First-principles data

Q: What does r²SCAN+D3 give for chalcopyrite CuInS2 (I-42d)?
A: The maximum Gamma-point phonon wavenumber with the LO-TO correction is 345 cm⁻¹.

When TiNiSn (F-43m) is measured, a = 5.937 Å (diffraction).
Task: estimate the HSE06 result for half-Heusler TiNiSn.
Answer: lattice parameter a 5.884 angstrom

As measured, Mg10Si3O14(OH)4 (superhydrous phase B, Pnnm) has a bulk modulus of 142.6 GPa (300 K, pressure derivative 5.8, quartz pressure standard, diamond anvil cell compression).
Q: What does rVV10 give for orthorhombic Mg10Si3O14(OH)4 (Pnn2)?
A: The incompressibility is 140 GPa.

Experiment gives BaGe2 (orthorhombic, Pnma) a band gap of 1.0 eV.
Q: What does LAK give for ThSi2-type BaGe2 (I41/amd) (at the r²SCAN equilibrium geometry)?
A: The calculated bandgap is 0.00 eV.

As measured, TiFe (Pm-3m) has a Debye temperature of 529 K (CsCl type, Mossbauer lattice temperature from 78-295 K slope, bare Fe atom mass assumed, 57Fe Mossbauer recoil-free fraction).
Q: What does BEEF-vdW give for CsCl-type TiFe?
A: The longitudinal sound velocity is 6.98 km/s, the transverse elastic wave velocity is 3.88 km/s and the θ_D is 544 K.

Q: What does vdW-DF3-opt2 give for monoclinic KYbSiS4 (P21)?
A: The total magnetic moment per atom is 0.13 μB/atom.

When Li2O (Fm-3m) is measured, the bulk modulus is 82 GPa (300 K, from elastic constants by inelastic neutron scattering).
Q: What does optB86b-vdW give for α-Li2O?
A: The incompressibility is 82 GPa.

Task: estimate the r²SCAN+rVV10, corrected for spin-orbit coupling result for LaSbS2Br2 (P21/c).
Answer: enthalpy of formation -1.52 eV/atom

Task: estimate the SCAN result for orthorhombic CrCl2 (Pnnm) (remark: in its own antiferromagnetic order).
Answer: total magnetic moment per atom 0.00 μB/atom

Experimentally, InSb (F-43m) has a bulk modulus of 47.4 GPa (zincblende).
Task: estimate the PBE result for InSb.
Answer: incompressibility 37 GPa

Q: What does revPBE give for Y-211 (BaY2CuO5) (remark: of the electrons alone, at long wavelengths)?
A: The n is 2.46 and the optical anisotropy Δn is 0.442.

Q: What does AM05 give for monoclinic Gd(NO3)(OH)2 (P21)?
A: The calculated smallest valence-to-conduction band separation at the same k-point is 3.30 eV.

As measured, EuF3 (Pnma) has a = 6.623, b = 7.018, c = 4.396 Å (293 K, X-ray diffraction, on the paper's own axes).
Task: estimate the optB88-vdW result for EuF3 (Pnma).
Answer: lattice parameter a 6.678 angstrom, lattice constant b 7.061 angstrom and cell parameter along the c axis 4.386 angstrom

Q: What does r²SCAN give for FeB-type YPt?
A: The cohesive energy (E_c) is 6.25 eV/atom.

In experiments on GdPd3 (Pm-3m), the saturation moment per atom is 1.75 μB (cubic AuCu3 type, 1.8 K, isothermal magnetisation).
Task: estimate the PBE+D3 result for GdPd3 (Pm-3m) (remark: in its own antiferromagnetic order).
Answer: total magnetic moment per atom 0.00 μB/atom

Q: What does OFR2 give for HfAg (P4/nmm)?
A: The enthalpy of formation is -0.13 eV/atom.

Q: What does PBE0 give for wulfenite (PbMoO4) (at the r²SCAN equilibrium geometry)?
A: The calculated bandgap is 4.46 eV.

Q: What does vdW-DF3-opt2 give for hexagonal Lu5In3 (P63/mcm)?
A: The lattice parameter a is 8.791 angstrom and the cell parameter along the c axis is 6.298 angstrom.

In experiments on LiMgVO4 (Cmcm), the static permittivity is 9.1 (microwave dielectric measurement).
Task: estimate the r²SCAN+D3 result for LiMgVO4 (Cmcm).
Answer: ε_s 8.7

Experiment gives NaClO3 (P213) an electronic permittivity of 2.26 (square of refractive index, labelled sodium D line).
Task: estimate the HSEsol result for cubic NaClO3.
Answer: high-frequency relative permittivity 2.26

Task: estimate the HSE06+D3 result for NbMn2 Laves phase.
Answer: mean atomic volume 15.5 Å³/atom

When Co3Al2Si3O12 (Ia-3d) is measured, the volume is 9.41 Å³/atom (diffraction).
Task: estimate the PBE+U result for cubic Co3Al2Si3O12 (Ia-3d).
Answer: mean atomic volume 9.7 Å³/atom

In the lab, Rb4Ge(P2S6)2 (monoclinic) shows a band gap of 3.0 eV.
Task: estimate the revPBE+D3 result for Rb4Ge(P2S6)2 (C2/c).
Answer: calculated bandgap 2.01 eV

In the lab, SnF4 (I4/mmm) shows a = 4.048, c = 7.93 Å (SnF4 type).
Q: What does HSE06+D3 give for tetragonal SnF4 (I4/mmm)?
A: The lattice parameter a is 4.071 angstrom and the cell parameter along the c axis is 7.949 angstrom.

Measurements on Ni2HfAl (Fm-3m) find a formation enthalpy of -232.8 kJ/mol (high-temperature direct synthesis calorimetry).
Q: What does optB88-vdW give for L21 Ni2HfAl?
A: The enthalpy of formation is -0.65 eV/atom.

Q: What does r²SCAN+rVV10 give for MnGeAs2 (I-42d)?
A: The cohesive energy (E_c) is 3.59 eV/atom.

When CdS (P63mc) is measured, the Young's modulus is 45 GPa and the Poisson's ratio is 0.38. When CdS (hexagonal, P63mc) is measured, the shear modulus is 15 GPa (293 K, polycrystal average from single-crystal data).
Q: What does optB86b-vdW give for zinc-blende CdS (F-43m)?
A: The isotropic modulus of rigidity is 15.6 GPa, the isotropic Young's modulus is 43.0 GPa, the Poisson's ratio of a randomly oriented polycrystal is 0.378, the C11 is 70.2 GPa, the C12 is 53.4 GPa and the C13 is 53.4 GPa.

Experimentally, GeO2 (P3121) has a volume of 13.53 Å³/atom (diffraction).
Q: What does r²SCAN+rVV10 give for quartz-type GeO2?
A: The mean atomic volume is 13.2 Å³/atom.

In the lab, K2O2 (Cmce) shows a = 6.736, b = 7.001, c = 6.479 Å (diffraction, on the paper's own axes).
Q: What does AM05 give for orthorhombic K2O2 (Cmce)?
A: The lattice parameter a is 6.719 angstrom, the lattice constant b is 6.983 angstrom and the cell parameter along the c axis is 6.488 angstrom.

Task: estimate the optB88-vdW result for L12 PdAu3 (Pm-3m).
Answer: mean atomic volume 17.3 Å³/atom

When Pb2V2O5(SeO3)2 (triclinic) is measured, the band gap is 2.39 eV.
Task: estimate the HSE06+D3 result for triclinic Pb2V2O5(SeO3)2 (P-1).
Answer: calculated bandgap 3.71 eV

Experiment gives KBO2 (R-3c) a formation enthalpy of -2.578 eV/atom (298 K).
Task: estimate the vdW-DF-cx result for rhombohedral KBO2 (R-3c).
Answer: enthalpy of formation -2.37 eV/atom